| Formula | Space group | Case | Theory | Remark | Result | experiment |
|---|---|---|---|---|---|---|
| Cd$_3$F$_2$Br$_4$ | I4/mmm | (100) slab, 11.9 Å film | PBEsol | - | ionisation energy 6.89 eV | - |
| Sn$_3$S$_2$Te$_3$Se | - | two-dimensional crystal | PBEsol | doubtful | E$_{vac}$ − E$_{CBM}$ 5.36 eV | - |
| theta-tantalum(III) nitride | P$\bar{6}$m2 | (11$\bar{2}$0) slab, 7.4 Å film | r²SCAN+SOC | - | calculated band gap E$_g$ 0.00 eV | bulk TaN (ε, hexagonal, P-62m): band gap = 0 eV (a metal, no gap) |
| HfZrCN | P3m1 | (11$\bar{2}$0) slab, 4.8 Å film | PBE | - | ⟨d$_{NN}$⟩ 2.128 Å; distance between the top and bottom atomic planes of the slab 3.171 Å; minimum distance between any two atoms 2.062 Å | - |
| FeCo$_2$Si$_6$ | P$\bar{3}$m1 | - | PET-OMat-S (machine-learned potential) | - | enthalpy of formation -0.38 eV atom⁻¹ | - |
| ordered Si$_{0.5}$Ge$_{0.5}$O$_2$ | I4$_1$md | (110) slab, 6.5 Å film | PBE | - | ionisation energy 8.70 eV | - |
| Fe$_2$Co$_3$ | I4/mmm | (001) slab, 7.1 Å film | PBEsol | doubtful: it includes the strain energy of another functional's geometry | surface energy γ 2.78 J m-2 | - |
| HfCoNiSi$_2$ | I$\bar{4}$m2 | - | LDA | - | electronic density of states near the Fermi level (within about 0.2 eV) 0.749 states/eV per atom; maximum atom-resolved spin moment 0.000 Bohr magnetons | - |
| AlNbTe$_4$ | P2/m | two-dimensional crystal, 2 layers | PBE+D3(BJ) | - | ⟨d$_{NN}$⟩ 2.742 Å; thickness between the outermost atoms 10.05 Å; average layer spacing d$_{avg}$ 6.505 Å | - |
| Pb$_3$CdS$_4$ | R$\bar{3}$m | (11$\bar{2}$0) slab, 6.1 Å film | PBE | - | surface energy γ 0.43 J m-2 | - |
| 1T-NiTe2 | P-3m1 | - | PBE | - | volume 23.2 Å³ per atom | volume = 22.94 Å³/atom (diffraction) |
| TaNb5N6 | P-6 | - | PBEsol | - | energy of mixing ΔE$_{mix}$ (reference states: TaN and NbN, both in space group P$\bar{6}$2m) -2.460 meV atom⁻¹ | - |
| NbAs2 | C2/m | (100) surface, 16.4 Å film | PBE | - | ⟨d$_{NN}$⟩ 2.636 Å; distance between the top and bottom atomic planes of the slab 14.78 Å; minimum distance between any two atoms 2.507 Å | - |
| In2Al3As4Sb | Cm | neutral Sb interstitial, 30-atom cell | LDA | doubtful | total spin moment per cell 0.325 Bohr magnetons; maximum atom-resolved spin moment 0.056 Bohr magnetons | - |
| TaReS$_2$Te$_2$ | Imm2 | (110) slab, 15.3 Å film | PBEsol | - | work function 4.70 eV | - |
| wurtzite gallium monophosphide | - | (11$\bar{2}$0) slab, 7.7 Å film | GLLB-SC | - | calculated band gap E$_g$ 2.93 eV | GaP (P63mc): band gap = 2.19 eV (nanostructure, film, 10 K, photoluminescence excitation) |
| α-stannous sulfide | Pnma | - | PBE0@PBE | - | calculated lowest direct band-gap energy E$_{dir}$ 2.190 eV | smallest direct gap = 1.29 eV (orthorhombic layered Pmcn, 300 K, polarised photoluminescence) |
| Au$_5$CuSn$_6$ | P$\bar{3}$m1 | neutral vacant Sn site (site 1 of 3), 36-atom cell, from the pure elements | PW91 | doubtful: it includes the strain energy of another functional's geometry | E$_f$ 1.20 eV | - |
| In$_3$P$_2$Sb | P3m1 | (11$\bar{2}$0) slab, 6.6 Å film | PBE | - | E$_{vac}$ − E$_{CBM}$ 4.39 eV | - |
| RuPdSi$_4$ | R$\bar{3}$m | (11$\bar{2}$0) slab, 6.0 Å film | PBE | doubtful: the cells may differ in a second way, such as a distortion that only some of them made, so their differences needn't come from the stated change | work function 4.76 eV | - |
| ordered In$_{0.5}$Ga$_{0.5}$S | R3m | two-dimensional crystal, 3 layers | rev-vdW-DF2 | - | electron effective mass 0.21 mₑ | - |
| Ga4AlAs5 | Imm2 | (100) surface, 8.1 Å film | PBE+D3(BJ) | - | ionisation energy 4.89 eV | - |
| AuInTe$_2$ | P3m1 | (11$\bar{2}$0) slab, 9.3 Å film | LDA | doubtful: it includes the strain energy of another functional's geometry | surface energy γ 0.24 J m-2 | - |
| vacancy-ordered double perovskite rubidium hexabromostannate(IV) | - | - | PBE | - | unit-cell parameter a 10.99 Å | a = 10.577 Å (single crystal, 101 K, single-crystal X-ray diffraction) |